According to DFT (LDA), 1T-tantalum(IV) sulfide (P-3m1, no. 164) (uniaxial strain ∥ [1-100]: +1%) has a lowest optical phonon at the zone centre (negative if imaginary) of 227.0 cm⁻¹.
At the DFT-r2SCAN level, wurtzite boron phosphide (biaxially strained by -0.5% in the (0001) plane) shows a volume of 11.5 Å³/atom. When unstrained BP (F-43m) is measured, the volume is 11.68 Å³/atom (diffraction).
At the DFT-HSE06 level, wurtzite boron nitride shows a calculated band gap of 6.56 eV. In experiments on BN (hexagonal (α-BN), P63/mmc), the band gap is 6.0 eV (approximate).
At the MACE-MPA-0 (machine-learned potential) level, NbIrCo₂ (P4/mmm, no. 123) shows a formation energy of -0.30 eV/atom.
According to DFT-PBE, VMoS4 (C2/m) has a density of states within about 0.2 eV of the Fermi level of 0.553 states/eV per atom.
According to MACE-MPA-0 (machine-learned potential), Co₃NiCu₂ (Cm, no. 8) (uniaxial strain ∥ [010]: +1%) has an energy relative to the unstrained cell of 0.803 meV/atom and a uniaxial stress, positive in tension of 2.241 GPa.
According to GW (G₀W₀@PBE), WMoS₂Se₂ (Pm, no. 6) (biaxially strained by +3% in the (001) plane) has a calculated band gap of 1.00 eV. In experiments on WMoS2Se2 (alloy, P63/mmc), the optical gap is 1.74 eV (nanostructure, UV-Vis absorbance).
At the SevenNet-l3i5 (machine-learned potential) level, Fe2RuGa (Fm-3m) shows an elastic constant C11 of 134.5 GPa, an elastic constant C12 of 152.3 GPa and an elastic constant C44 of 34.20 GPa.
According to DFT-HSE06, indium(III) nitride (InN) has a calculated smallest direct gap of 0.601 eV. Experiment gives it a band gap of 0.69 eV (wurtzite, 0 K).
At the GFN1-xTB (tight binding) level, Pb₅Se₃Te₂ (C2/m, no. 12) (biaxially strained by +0.5% in the (001) plane) shows a volume of 27.6 Å³/atom.
At the AM05 level, RuCoB₂ (I-4m2, no. 119) (constrained to the FeCoB₂ lattice) shows a density of states within about 0.2 eV of the Fermi level of 0.574 states/eV per atom.
According to DFT-PBE, CdMnS₂ (Cm, no. 8) (uniaxial strain ∥ [100]: +1.2%) has an electron effective mass of 0.24 m_e.
According to DFT-PBE, YLuAl₂O₆ (P-3m1, no. 164) (biaxially strained by -1.6% in the (0001) plane) has a calculated band gap of 3.72 eV.
According to B3PW91, sphalerite (zinc sulphide) has a calculated band gap of 3.32 eV. As measured, it has a band gap of 3.8 eV (sphalerite, p-type).
According to LDA (VWN), Ni₃Fe₅ (Cmm2, no. 35) (external pressure of 12 GPa) has a magnetic moment of 1.52 μB/atom. Measurements on Fe0.625Ni0.375 (alloy) at ambient pressure find a saturation moment per atom of 1.914 μB (2 K, mean moment, mainly fcc).
At the DFT-r2SCAN level, cuprite-type silver(I) oxide shows a volume of 17.9 Å³/atom. Measurements on Ag2O (Pn-3m) find a volume of 17.98 Å³/atom (diffraction).